crystal  symmetry  case  theory  remark  result  experimental value
CrTa2Ge3C6  P3m1, No. 156  -  HSE06  -  formation energy per atom 0.37 eV/atom  -
copper magnesium germanide (Cu6MgGe)  P4/mmm, No. 123  -  HISS  doubtful: it relaxed to a cell whose proportions differ from the given one's by over 8%  theoretical VBM–CBM gap 0.00 eV  -
zircon-type VLaO4  -  -  MACE-MPA-0 (machine-learned potential)  -  volume per atom 15.6 Å3/atom  VLaO4 (P21/c): volume 13.91 Å³/atom (diffraction)
Si2CN4  Aea2, No. 41  -1.5% biaxial strain in the (010) plane  DD-r²SCANH  -  theoretical minimum direct band gap 7.291 eV  -